Within PBEsol, AgInSn (space group P3m1) is found to have a volume of 22.6 Å³/atom.
Within LAK, a Te substitutional on S (Te_S) (site 1 of 5) in Sn3S5Se (space group P3m1) (substitution level 1/20) (remark: doubtful: it includes the strain energy of another functional's geometry) is found to have a substitution energy of 1.06 eV.
A (11-20) slab of InGa4Sb5 (space group R3m) (8.8 Å thick film) was studied in PBEsol, where its surface energy equals 0.49 J/m2.
Within PBEsol+D3(BJ), an ultrathin sheet of MgHgI4 (space group P2_1/m) (number of layers: 2) is found to have an ionization potential of 6.16 eV.
Within PBE, a (100) slab of Ga2PSb (space group Pmn2_1) (8.3 Å thick film) is found to have an electron affinity of 3.83 eV.
B1 SrTe was studied in r2SCAN, where its formation energy equals -2.04 eV/atom.
Within PBE, the (110) surface of Fe2CoNi (space group P4/mmm) (6.1 Å film) is found to have a density of states within about 0.2 eV of the Fermi level of 0.817 states/eV per atom, a spin polarisation near the Fermi level of -54.17 % and a largest spin moment on one atom of 3.017 μB.
Within r²SCAN+rVV10, a Sb substitutional on Ge (Sb_Ge) in GeSiN2O (space group P1) (substitution level 1/7) is found to have a net spin moment of the cell of 1 μB and a largest spin moment on one atom of 0.233 μB.
A neutral In-site vacancy (V_In) in InAlSb2 (space group P-4m2) (32-atom host supercell) was studied in r2SCAN (remark: doubtful: the moment doesn't fit the electron count, so bands are partly filled on this k-mesh), where its net spin moment of the cell equals 0.776 μB and its largest spin moment on one atom equals 0.064 μB.
ScAlB2N4 (space group Pm) was studied in PBE (remark: doubtful: it includes the strain energy of another functional's geometry), where its formation energy equals -0.94 eV/atom.
Within PBEsol, a neutral Li interstitial in HfZrSe2Te2 (space group P3m1) (24-atom cell) is found to have a density of states within about 0.4 eV of the Fermi level of 0.268 states/eV per atom.
Within SevenNet-0 (machine-learned potential), HfTiC (space group R3m) (remark: without LO-TO splitting) is found to have a highest zone-center phonon of 542 cm-1.
The (11-20) surface of TiWN (space group P3m1) (7.5 Å film) was studied in PBEsol, where its mean distance to the nearest neighbour equals 2.021 Å, its distance between the film's outermost nuclei equals 5.983 Å and its shortest distance between two atoms equals 1.957 Å.
Within PBE0@PBE, a (11-20) slab of MgZnO2 (space group R-3m) (6.0 Å thick film) is found to have an ionization potential of 6.68 eV.
TaMoS4 (space group Pm) was studied in PBE+D3(BJ), where its lattice constant a equals 5.614 Å, its lattice constant b equals 3.235 Å, its lattice constant c equals 6.164 Å, its density equals 6.314 g/cm³, its mean distance to the nearest neighbour equals 2.421 Å and its β of the conventional cell equals 107.8 °.
A sheet of graphite (C) (space group P63/mmc) (1 layer) was studied in r²SCAN+rVV10, where its work function equals 4.26 eV. In experiments on C (graphene monolayer on H-terminated SiC, P63/mmc), the work function is 4.79 eV (monolayer, film, frequency-modulated Kelvin probe force microscopy).
Within LDA, RbLaCl4 (space group R-3m) is found to have a calculated smallest direct gap of 3.950 eV.
Within PBEsol, a neutral Cr-site vacancy (V_Cr) in MnCr2O4 (space group I4_1md) (28-atom host supercell) is found to have a mean outward shift of the defect site's first shell of neighbours of 0.196 Å and a largest shift of a host atom of 0.257 Å.
Within MACE-MPA-0 (machine-learned potential), a (010) slab of ZnGeN2 (space group P2_1/c) (15.9 Å thick film) is found to have a surface energy of 1.28 J/m2.
Sc2Ge2S5 (space group P-3m1) was studied in r2SCAN (remark: doubtful: it includes the strain energy of another functional's geometry), where its formation energy equals -1.23 eV/atom.
Within HSE06+D3(BJ), an ultrathin sheet of rhombohedral Sb2Se3 (number of layers: 2) (remark: doubtful: the step to a band edge, which was taken from another method's bands, may not hold here) is found to have an electron affinity of 4.83 eV. Experiment gives Sb2Se3 (Pnma) an electron affinity of 4.15 eV.
A (110) slab of zinc-blende MgSe (10.5 Å thick film) was studied in rSCAN, where its electron affinity equals 3.18 eV.
Within LDA, a neutral O vacancy (site 1 of 6) in CuZnO2 (space group P3m1) (48-atom cell, from the pure elements) (remark: doubtful: it includes the strain energy of another functional's geometry) is found to have a formation energy of 1.97 eV.
A (110) slab of zinc-blende CdO (7.2 Å thick film) was studied in PBE, where its ionization potential equals 5.68 eV.
Si substituting for As (site 3 of 3) in a sheet of Ge2AsP (16.7% Si) was studied in HSE03, where its calculated gap between filled and empty levels equals 0.942 eV, its net spin moment of the cell equals 1 μB and its largest spin moment on one atom equals 0.229 μB.
Within SevenNet-0 (machine-learned potential), In3AlO6 (space group R3) is found to have a bulk modulus of 160 GPa.
Within PET-OMat-S+D3(BJ) (machine-learned potential), an ultrathin sheet of HfSSe (space group P-3m1) (layer count 1) is found to have a cleavage energy of 0.41 J/m2.
Within PBEsol, a (0001) slab of Co3Ru (space group P6_3/mmc) (8.0 Å thick film) (remark: doubtful) is found to have a magnetic moment of 1.19 μB/atom.
TaNb2P3 (space group Cc) was studied in PBEsol, where its formation energy equals -1.08 eV/atom.
Within PBEsol, an Al substitutional on Si (Al_Si) in Ge2SiC (space group P3m1) (substitution level 1/9) is found to have a lattice constant a of 3.525 Å, a lattice constant c of 6.055 Å, a mean distance from the doped site to its nearest neighbour of 1.956 Å and a change in volume per atom of -0.110 %.
Y7InO12 (space group Pm) was studied in PBEsol (remark: doubtful: the cell and its end members may not have kept one structure), where its energy of mixing from Y2O3 and In2O3 in the P21/m structure equals 14.71 meV/atom.
Within r2SCAN, Hf2SiGeO8 (space group Cm) (remark: doubtful: it includes the strain energy of another functional's geometry) is found to have a formation energy of -2.91 eV/atom.